Simulation summary

Pd5AuAs (P4/mmm) / LDA / atomic volume: 15 Å3/atom
Rb2AsAgCl6 (Fm-3m) / r²SCAN / atomic volume: 27 Å3/atom
HgCs2I (Cmcm) / GGA-PBEsol / atomic volume: 54 Å3/atom
RhPt3 (Pmmm) / r²SCAN-L / atomic volume: 15 Å3/atom
InRu2Y3 (P4/mmm), biaxially strained by +1% in the (110) plane / HSE06 / atomic volume: 22 Å3/atom
Al2GaInN3As (Pm) / GGA-PBEsol / atomic volume: 14 Å3/atom
ordered SnSe0.5S0.5 (I4_1/amd) / AM05 / atomic volume: 26 Å3/atom
ordered Cd0.6Hg0.4Se (R3m), biaxially strained by -0.5% in the (10-10) plane / GGA-PBEsol / atomic volume: 28 Å3/atom
scheelite lanthanum orthoniobate / HSE06 / atomic volume: 14 Å3/atom; vs experiment: LaNbO4 (C2/c): volume = 13.95 Å³/atom (diffraction)
Mg3ZnO4 (P4/mmm), -1.5% uniaxial strain along [100] / r²SCAN / atomic volume: 9 Å3/atom
chromium disilicide (CrSi2) (Fddd), biaxially strained by +3% in the (001) plane / r²SCAN+rVV10 / atomic volume: 12 Å3/atom; vs experiment: unstrained CrSi2 (P6422): volume = 12.02 Å³/atom (diffraction)
Pd7V (Fm-3m) / PET-OMat-S (machine-learned potential) / atomic volume: 15 Å3/atom